First-principles data

DFT-PBEsol gives Ni1 Si1 [#59] (-1.5% [001] uniaxial strain) a calculated band gap of 0.00 eV. Experiment gives unstrained Ni1 Si1 (Pnma) a band gap of 0 eV (metallic, no gap). DFT-r2SCAN gives Al1 Cu1 Sb2 Zn1 [#47] a calculated band gap of 0.00 eV. revTPSS gives C1 Hf1 Mo5 N5 [#156] a calculated band gap of 0.00 eV. RPBE gives Lu2 Y1 [#166] a calculated band gap of 0.00 eV. LAK predicts that Bi2 Ga1 Tl1 [#123] (at 3 GPa) has a calculated band gap of 0.00 eV. DFT-PBE gives Co3 Ru1 Si8 [#65] (at 10 GPa) a calculated band gap of 0.00 eV. LAK predicts that Cr1 Cu1 S2 [#160] ((0001) biaxial strain, ε = +1%) has a calculated band gap of 0.59 eV. Experimentally, Cr1 Cu1 S2 (R3m) has a band gap of 0.83 eV (nanostructure, UV-vis-NIR absorption). DFT-PBE predicts that Al2 C1 Cu1 Ge1 [#156] has a calculated band gap of 0.00 eV. rev-vdW-DF2 gives C1 Pb2 Si1 [#187] (remark: doubtful: it relaxed to a cell whose proportions differ from the given one's by over 8%) a calculated band gap of 0.00 eV. GLLB-SC predicts that Nb1 O4 Y1 [#4] has a calculated band gap of 4.84 eV. In experiments on Nb1 O4 Y1 (C2/c), the band gap is 4.4 eV (transmittance). HSE06@PBE predicts that In2BAlN4 [Cm] has a calculated band gap of 1.79 eV. DFT-PBE predicts that PdHg2Zn [Pmm2] (+3% biaxial strain in the (001) plane, other dimensions held) has a calculated band gap of 0.00 eV. GFN1-xTB (tight binding) gives Cl1 Cu2 I1 [#156] a calculated band gap of 1.91 eV. DFT-PBE gives anatase TiO2 [I41/amd] (+2% uniaxial strain along [001]) a calculated band gap of 2.20 eV. In the lab, unstrained TiO2 (anatase, I41/amd) shows a band gap of 3.2 eV (bulk value). HSE03 predicts that Cl1 Ga2 P1 [#187] has a calculated band gap of 1.24 eV. DFT-r2SCAN predicts that InGaN2 [P3m1] (+0.75% biaxial strain in the (0001) plane) has a calculated band gap of 0.66 eV. In experiments on In0.5Ga0.5N (alloy, wurtzite, P63mc), the band gap is 1.75 eV (film, 295 K, optical absorption). HSE06@PBE gives Ge2 In1 O6 Ta1 [#123] a calculated band gap of 2.13 eV. HSE06@PBE gives Al1 As1 Ga1 Sb1 [#160] ((10-10) biaxial strain, ε = +1%) a calculated band gap of 0.90 eV. GFN1-xTB (tight binding) predicts that S1 Se3 W2 [#156] ((0001) biaxial strain, ε = -3.6%) (remark: doubtful: it relaxed to a cell whose proportions differ from the given one's by over 8%) has a calculated band gap of 1.08 eV. DFT-PBE gives Ba2 Hf1 O6 Zr1 [#123] a calculated band gap of 3.38 eV. WC gives Al1 Bi2 O6 Sc1 [#146] a calculated band gap of 3.03 eV. PBE0@PBE predicts that Al2PAs [P3m1] has a calculated band gap of 3.05 eV. r2SCAN+rVV10 gives H2CoO2 [P-3m1] (-0.8% biaxial strain in the (0001) plane) a calculated band gap of 0.00 eV. LAK gives O1 S1 W1 [#65] (+1% [100] uniaxial strain) a calculated band gap of 0.00 eV. DFT-HSE06 predicts that Hf1 O4 Si1 [#65] has a calculated band gap of 3.44 eV. When Hf1 O4 Si1 (amorphous) is measured, the band gap is 6.0 eV. SCAN predicts that cubic BaZrO3 [#221] ((110) biaxial strain, ε = +0.8%) has a calculated band gap of 3.57 eV. As measured, unstrained BaZrO3 (cubic perovskite, Pm-3m) has a band gap of 4.8 eV (powder, UV-visible spectroscopy). HSE06@PBE predicts that rock salt ZnO [#225] ((001) biaxial strain, ε = +3%) has a calculated band gap of 2.20 eV. As measured, unstrained ZnO (wurtzite, P63mc) has a band gap of 3.37 eV. DFT (LDA) predicts that Cs1 Mn2 P2 [#139] ((001) biaxial strain, ε = -1.6%) has a calculated band gap of 0.00 eV. HSE06@PBE predicts that Bi1 Hf2 Li1 O6 [#12] ((001) biaxial strain, ε = -1.6%) has a calculated band gap of 4.20 eV. r2SCAN+SOC gives CaPb2 [P63/mmc] (-3% biaxial strain in the (0001) plane) a calculated band gap of 0.00 eV. DFT-PBE gives Ag3 Au1 Pb3 Sb1 [#25] a calculated band gap of 0.00 eV. DFT-PBE predicts that YZrS2 [R-3m] (at 6 GPa) has a calculated band gap of 0.00 eV.